First-principles data

trigonal Cs2AgGaCl6 (space group #164), +0.8% uniaxial strain along [0001]; SevenNet-l3i5+D3(BJ) (machine-learned potential); min. optical phonon freq. at Γ (imag. as negative): 31.77 1/cm
trigonal ScInAlN3 (space group #164); DFT-HSE06; theoretical lowest direct band-gap energy E_dir: 2.638 eV
monoclinic CaCoSi2O6 (space group #15), -2% uniaxial strain along [010]; rigid-ion Morse (force field); atomic volume: 11.2 Å3/atom; vs measured: unstrained CaCoSi2O6 (C2/c): volume = 11.09 Å³/atom (diffraction)
tetragonal GeBiGaSe4 (space group #119), on the lattice of GeBiSbSe4; DFT-PBEsol (remark: doubtful); D(E) averaged from about 0.2 eV below to about 0.2 eV above EF: 0.201 states/eV per atom
3R-MoS2 (space group R3m), at 1 GPa; MACE-MPA-0+D3(BJ) (machine-learned potential); atomic volume: 17.2 Å3/atom; vs measured: MoS2 (R3m) at ambient pressure: volume = 17.61 Å³/atom (diffraction)
LiAgH3 (space group R3c); DFT-PBE; D(E) averaged from about 0.2 eV below to about 0.2 eV above EF: 0.112 states/eV per atom
MAX-phase Cr2CGe; DFT-PBE; atomic volume: 11.2 Å3/atom
CdZn5O6 (space group Cm), -1% uniaxial strain along [100]; DFT-PBE; atomic volume: 13.1 Å3/atom
hexagonal NbTi2MoS8 (space group #187), -0.8% uniaxial strain along [11-20]; GFN1-xTB (tight binding); theoretical bandgap energy: 0.00 eV
HfSSe (space group C2/m), at 1.5 GPa; r2SCAN+rVV10; theoretical bandgap energy: 0.72 eV
α-Zr, -1.2% biaxial strain in the (0001) plane; DFT-PBEsol; εzz (z normal to the (0001) plane): 1.070 %
hexagonal NbMnFe4 (space group #187), +1% biaxial strain in the (0001) plane; DFT-PBE; theoretical bandgap energy: 0.00 eV
orthorhombic B5Sb3As2 (space group #44); PET-OMat-S (machine-learned potential); Debye temperature (elastic): 512.3 K
tetragonal La2NiO4 (space group #139); DFT-PBE (remark: doubtful: it includes the strain energy of another functional's geometry); enthalpy of formation: -2.65 eV atom⁻¹
tetragonal Ga7AlP8 (space group #115), +1.2% biaxial strain in the (001) plane; GFN1-xTB (tight binding); atomic volume: 22.6 Å3/atom
cubic Pb2HfTiO6 (space group #225); DFT-PBE (remark: doubtful: it includes the strain energy of another functional's geometry); enthalpy of formation: -2.35 eV atom⁻¹